Formula & Symmetry & Case & measured & Theory & Remark & Highest-frequency Γ mode without LO–TO splitting [1/cm] \\
\hline
rhombohedral NaAgIBr & R3m, rhombohedral & - & - & PET-MAD-S 1.6 (machine-learned potential) & without LO-TO splitting & 152 \\
InAs (indium arsenide) & - & +1.5% uniaxial strain along [111], other dimensions held & unstrained InAs (zincblende, F-43m): highest zone-centre phonon 217.4 cm⁻¹ (300 K, polarized micro-Raman) & PET-OMat-S+D3(BJ) (machine-learned potential) & without LO-TO splitting & 205 \\
cubic Cs$_3$FeF$_6$ (cesium iron fluoride) & Fm-3m, cubic & - & - & SevenNet-0 (machine-learned potential) & without LO-TO splitting & 484 \\
orthorhombic SnTeO$_4$ & Cmmm, orthorhombic & - & - & GGA-PBE & without LO-TO splitting & 629 \\